We ran DFT-PBEsol on alpha-Zr₂N₂S (at 8 GPa) and found that its mean atomic volume is 13.7 A^3/atom. Measurements on Zr2N2S (P-3m1) at ambient pressure find a volume of 14.43 Å³/atom (diffraction).